LaSc2Co (P4/mmm, no. 123)
functional: r²SCAN
number of electrons in occupied 3d states per Co atom: 7.8
occupied Co 3d band centre relative to EF: -2.08 eV

MgTiPtZn (F-43m)
functional: r²SCAN
avg. Bader vol. (Mg): 5.5 Å3
avg. Bader vol. (Ti): 11.2 Å3
avg. Bader vol. (Pt): 28.3 Å3
avg. Bader vol. (Zn): 15.5 Å3

La3Pd2Sn4 (C2/m)
functional: r²SCAN
number of electrons in occupied 5s states per Sn atom: 1.3
occupied Sn 5s band centre relative to EF: -7.41 eV
number of electrons in occupied 5p states per Sn atom: 2.8
occupied Sn 5p band centre relative to EF: -2.18 eV

C8H8OS2 (P-1)
functional: r2SCAN+rVV10
avg. Bader vol. (C): 9.2 Å3
avg. Bader vol. (H): 6.5 Å3
avg. Bader vol. (O): 15.7 Å3
avg. Bader vol. (S): 25.0 Å3

V2CoNi (P4/mmm, no. 123)
functional: r²SCAN
unscreened Drude plasma energy: 5.40 eV
smallest eigenvalue of the unscreened plasma frequency tensor: 4.67 eV
lowest plasmon excitation energy: 14.57 eV
−ε′/ε″ (633 nm): 0.01
total solar absorptance of an opaque surface: 35 %
light transmittance τv of a 10 nm layer: 13 %

Ag2HgSiTeS3 (Cm, no. 8)
functional: r2SCAN+rVV10 shifted to the HSE06 gap
long-wavelength limit of the optical refractive index n∞: 2.72
ion-clamped dielectric constant: 7.42
real part of the complex refractive index at 589 nm: 3.03
birefringence Δn at long wavelengths: 0.171
589 nm birefringence: 0.395
direct-transition absorption onset at α = 1 × 10⁴ cm⁻¹: 1.62 eV

BeSnF4 (P21/m, no. 11)
functional: r2SCAN+rVV10
mh* (DOS): 6.7 m0
effective density of states in the valence band at 300 K: 4.3e+20 per cm³
splitting of the top two valence bands: 0.00 eV

Ni21Pt2B6 (Fm-3m, no. 225)
functional: r²SCAN
net magnetic moment μ: 0.11 μB/atom

Ac2O2Te (I4/mmm)
functional: r2SCAN shifted to the HSE06 gap with spin–orbit coupling
RI at 589 nm (polarization ⊥ c): 2.57
refractive index along the c axis at 589 nm: 2.39

Sc2Se5O13 (P-1, no. 2)
functional: HSE06
calculated direct gap Eg^dir: 4.52 eV
calculated band gap in the presence of spin-orbit coupling: 4.49 eV

YCu2Zn3 (P6/mmm, no. 191)
functional: r²SCAN
mean net atomic charge of Y from Bader analysis: 1.68 e
mean net atomic charge of Cu from Bader analysis: -0.49 e
mean net atomic charge of Zn from Bader analysis: -0.23 e

MoRu3 (P63/mmc, no. 194)
functional: r²SCAN
molybdenum 4d density of states at the Fermi energy per eV per molybdenum atom: 0.62
ruthenium 4d density of states at the Fermi energy per eV per ruthenium atom: 0.97

Ca2Co2B2P4O16(OH)2·4H2O (P-1, no. 2)
functional: r2SCAN+U
electron DOS mass mde: 19 m0
Nc at 300 K: 2.1e+21 per cm³
CB1–CB2 separation within the CBM spin channel: 0.02 eV
energy offset to the CBM of the other spin channel: 1.38 eV
mh* (DOS): 15 m0
effective density of states in the valence band at 300 K: 1.5e+21 per cm³

AcAsS3 (Pna21)
functional: r2SCAN+rVV10
number of electrons in occupied 6d states per Ac atom: 1.7
number of electrons in occupied 5f states per Ac atom: 0.4
Ac 5f-band center vs. VBM (occupied states): -2.82 eV
number of electrons in occupied 4s states per As atom: 1.8
As 4s-band center vs. VBM (occupied states): -10.37 eV
number of electrons in occupied 4p states per As atom: 2.7

Ca4PtAu (C2/c, no. 15)
functional: r²SCAN
ε″ (interband, 3 eV): 2.5
ε″ (interband, 5 eV): 4.1

La12Cr5C15 (P-62m, no. 189)
functional: r²SCAN
volume per atom: 17.8 Å^3/atom

RbCuCl2 (R-3m)
functional: r2SCAN+rVV10
Cu quadrupolar coupling constant CQ (absolute value): 46.3 MHz
highest nuclear quadrupole resonance frequency of copper: 23.1 MHz
electric field gradient Vzz at Cl: 9.96 ×10²¹ V/m²
ηQ(Cl): 0.00
Cl quadrupolar coupling constant CQ (absolute value): 19.7 MHz
highest nuclear quadrupole resonance frequency of chlorine: 9.84 MHz

C8H6FKO3 (P21/c)
functional: r2SCAN with spin–orbit coupling
spin-splitting energy ΔE (VB): 0.00 meV
α (VB spin splitting): 0.00 eV Å
CB spin splitting: 0.00 meV
conduction-band spin-splitting coefficient α: 0.00 eV Å

Sr2Ir (Fm-3m)
functional: r²SCAN
bulk modulus K: 41 GPa

Y8GaTe4Se3 (R-3m, no. 166)
functional: r2SCAN+rVV10
electric field gradient Vzz at Ga: -0.08 ×10²¹ V/m²
ηQ(Ga): 0.00
Ga quadrupolar coupling constant CQ (absolute value): 0.332 MHz
highest nuclear quadrupole resonance frequency of gallium: 0.166 MHz
electric field gradient Vzz at Se: 1.63 ×10²¹ V/m²
ηQ(Se): 0.74

Ba2AgCuSe2F2 (P-4m2, no. 115)
functional: r²SCAN
ρ_calc: 6.19 g cm⁻³

Sc5Si2Te2 (Cmce, no. 64)
functional: r²SCAN
logarithmic derivative of the magnetic moment with respect to volume: 1.18
B: 75.5 GPa

Pd5ZnAl6 (P2/m, no. 10)
functional: r²SCAN
volume per atom: 14.3 Å^3/atom

Ti6RhIr (Cmmm, no. 65)
functional: r²SCAN
mean net atomic charge of Ti from Bader analysis: 0.79 e
mean net atomic charge of Rh from Bader analysis: -2.13 e
mean net atomic charge of Ir from Bader analysis: -2.63 e

RbTiNbO5 (Pnma)
functional: r²SCAN
mean net atomic charge of Rb from Bader analysis: 0.88 e
mean net atomic charge of Ti from Bader analysis: 2.32 e
mean net atomic charge of Nb from Bader analysis: 2.83 e
mean net atomic charge of O from Bader analysis: -1.21 e

Cd3(CO3)(SeO3)(OH)2 (Pnma, no. 62)
functional: r2SCAN+rVV10
volume per atom: 11.7 Å^3/atom
lab value: volume = 11.92 Å³/atom (diffraction)

Sc3HfNi8 (R3m)
functional: r²SCAN
mean net atomic charge of Sc from Bader analysis: 1.50 e
mean net atomic charge of Hf from Bader analysis: 1.44 e
mean net atomic charge of Ni from Bader analysis: -0.74 e

C18H30N4S2 (P-1)
functional: r2SCAN+rVV10
electron DOS mass mde: 3.0 m0
Nc at 300 K: 1.3e+20 per cm³
energy separation between the two lowest conduction bands: 0.20 eV
hole effective mass mp*: 4.5 m0
mh* (DOS): 7.3 m0
effective density of states in the valence band at 300 K: 5e+20 per cm³

SrMg11Ni (C2/m, no. 12)
functional: r²SCAN
C11: 66.6 GPa
C12: 26.1 GPa
C13: 24.0 GPa
C22: 64.0 GPa
C23: 33.3 GPa
C33: 60.2 GPa

CsLi6NbO6 (R-3m, no. 166)
functional: r²SCAN
ΔHf: -2.29 eV atom⁻¹

GdUIr2 (P21/m, no. 11)
functional: r²SCAN
avg. Bader vol. (Gd): 17.3 Å3
avg. Bader vol. (U): 19.2 Å3
avg. Bader vol. (Ir): 24.6 Å3

BaFeCd2H8 (P-3m1, no. 164)
functional: r²SCAN
hole effective mass mh* in the (001) plane: 6.9 m0
effective mass of holes in the c direction: 6.5 m0